crystal; symmetry; system; functional; result; experiment
BiNi2InO6; R3; -; HSE06, on the structure from r2SCAN+U, of the electrons alone, at long wavelengths; "n (HSE06) 2.285; HSE06-calculated refractive-index anisotropy Δn 0.066"; -
PbFCl-type BaHCl; -; -; HSE06; E_f -1.7 eV per atom; -
pyrite-type ZnSe2; Pa-3; -; r2SCAN+rVV10; bulk modulus 70 GPa; -
InTe-II; -; -; r2SCAN+rVV10; E_f -0.4 eV per atom; InTe (I4/mcm): formation enthalpy = -71.2 kJ/mol (298.15 K, direct synthesis in a calorimetric bomb)
1T-HfSe2; #164; scheme: MBD-FI, parts: layers; the tool for HSE06 with many-body dispersion; exfoliation energy E_exf at the HSE06 level with no vdW term -2.2 meV/Å²; -
cubic Y3SnC; #221; -; r2SCAN; "r²SCAN fraction of the positive part of CTE(300 K) compensated by modes with γi < 0 0.00 %; fully quasi-harmonic mean linear thermal expansivity at T = 300 K computed with r2SCAN 9.1 10⁻⁶/K"; -
rhombohedral Y3VO6; #148; -; r2SCAN+U; "crystal density 5.05 g/cc; decomposition energy ΔEd (compound minus competing phases) 22 meV/atom"; -
Ba5W2N7; P-1; -; r2SCAN; E_f -1.1 eV per atom; -
tetragonal Sc3MgRh2; #123; -; r2SCAN; "λ × mean-squared phonon energy from r2SCAN (SOC correction included, if any) 88 meV²; logarithmic average phonon frequency ω_log 17.4 meV"; -
tetragonal KBaCu2Te4; #107; (001) face; r2SCAN+rVV10; surface energy σ 0.5 J m-2; -
Ga2SnTe; I-42d; -; r2SCAN; "κ_lat along the a axis at 300 K from the phonon Boltzmann equation in r2SCAN 9.19 W/m-K; κ_lat,b (300 K, BTE, r2SCAN) 9.19 W/m-K; c-axis lattice thermal conductivity at 300 K from the Boltzmann transport equation with r2SCAN 8.18 W/m-K; Λ50 at 300 K (phonon BTE, r2SCAN) 155.2 nm; isotope-pure κph at T = 300 K, averaged over directions (BTE, r2SCAN) 9.02 W/m-K; 4-phonon to total scattering rate ratio for heat-carrying modes (phonon BTE, r2SCAN, 300 K) 12.5 %"; -
Aurivillius-phase SrBi2Ta2O9; Cmc21; -; HSE06; volume per atom 14 Å^3/atom; volume = 13.63 Å³/atom (diffraction)